Compound & Symmetry & Case & Functional & Remark & Result & experiment \\
\hline
SrMnIn2 & I4/mmm & - & DFT (PBE) & not the ground state & E_form 0.02 eV/atom & - \\
Co3Cu4 & R-3m & - & PET-OMat-S (machine-learned potential) & without LO-TO splitting & highest Γ-point phonon frequency 265 cm-1 & - \\
K3ScCl6 & Fm-3m & - & r2SCAN meta-GGA & doubtful & average electron effective mass 2.55 m₀ & - \\
TiZn2 & P63/mmc & fixed MgZn2 cell & DFT (PBE) & doubtful & average DOS within approximately ±0.4 eV of the Fermi level 1.160 states/eV per atom & - \\
TaWCr2N2 & P4mm & - & PET-OMat-S (machine-learned potential) & without LO-TO splitting & highest Γ-point phonon frequency 577 cm-1 & - \\
Y9Sc2InN12 & C2/m & - & DFT (PBE) & - & shortest center-to-vertex distance in the In coordination polyhedron 2.434 Å; longest center-to-vertex distance in the In coordination polyhedron 2.434 Å & - \\
paraelectric lithium niobate & - & - & SevenNet-l3i5 (machine-learned potential) & - & atomic volume 11.1 Å3/atom & volume 10.29 Å³/atom (diffraction) \\
ScGa2AlN4 & Pm & - & PET-OMAD-S+D3(BJ) (machine-learned potential) & - & bulk modulus K 178 GPa & - \\
Ga2AlPAs2 & I-4m2 & - & GW (G0W0@PBEsol) & - & computed band gap Eg 1.87 eV & - \\
PtPd3Ni2Si3 & Amm2 & uniaxial [001] strain of +2% & LAK & - & average DOS within approximately ±0.2 eV of the Fermi level 0.198 states/eV per atom & - \\
GdCl3 & P63/m & +2% uniaxial strain along [0001] & r2SCAN meta-GGA & - & magnetic moment 1.75 μB/atom & unstrained GdCl3 (P63/m): saturation moment per atom 1.75 μB \\
ZnPb3O4 & I4mm & - & MACE-MPA-0+D3(BJ) (machine-learned potential) & without LO-TO splitting & highest Γ-point phonon frequency 502 cm-1 & - \\